Computed values

AgY<sub>2</sub> [#140] by PBEsol → unscreened plasma energy averaged over polarisation directions 2.529 eV, bare in-plane plasma frequency ω<sub>p</sub>,ab 2.190 eV, Drude plasma energy ħω_p along the c axis 3.097 eV, direction-averaged ρλ 14.04 10⁻¹⁶ Ω m², resistivity–mean free path product in the basal plane 20.52 10⁻¹⁶ Ω m², ρ<sub>0λ</sub> along c 8.604 10⁻¹⁶ Ω m²
Be2TeSe [Cmmm] by r2SCAN+D3(BJ) → static k value 7.7
PbCs<sub>2</sub>Br<sub>2</sub>At<sub>2</sub> [#139], pressurized to 1.5 GPa by r2SCAN (remark: doubtful: two programs disagree under PBEsol) → directionally averaged long-wavelength refractive index 2.035
Sn<sub>2</sub>PbSrO<sub>6</sub> [#146], uniaxial strain ∥ [0001]: -0.8% by SevenNet-0 (machine-learned potential) → strain energy 0.212 meV/atom, σ (uniaxial, tension positive) -0.560 GPa
HfCa<sub>2</sub>Ba<sub>4</sub>O<sub>8</sub> [#139] by HLE17 (remark: doubtful) → harmonic average of the effective mass of holes over crystal directions 1.141 mₑ
Pb<sub>2</sub>Sn<sub>4</sub>SiC [#82] by r2SCAN → theoretical band gap E<sub>g</sub> 0.00 eV
Zn<sub>4</sub>Ni<sub>2</sub>Y [#139] by PBEsol → incompressibility 122 GPa
TeO<sub>2</sub> [#5], pressurized to 1.5 GPa by r2SCAN (remark: doubtful: it relaxed to a cell whose proportions differ from the given one's by over 8%; without LO-TO splitting) → ω<sub>max</sub>(Γ) 777 cm-1; vs experiment: TeO2 (alpha-TeO2 tetragonal, P41212) at ambient pressure: highest zone-centre phonon 784 cm⁻¹ (single crystal, polarized Raman)
NbTiF<sub>6</sub> [#225] by PBEsol+SOC (remark: doubtful: a missing or small moment may come from starting with too little spin, or none) → largest single-site spin moment (m<sub>max</sub>) 0.374 μB
Sr<sub>2</sub>H<sub>4</sub>SeS<sub>3</sub> [#8] by r2SCAN+D3(BJ) → volume 22.3 A^3/atom
GaSbNAs [#31] by r2SCAN (remark: doubtful) → cell length a 4.110 Å, c 5.240 Å
SnClI [#12] by LDA → volume 31.8 A^3/atom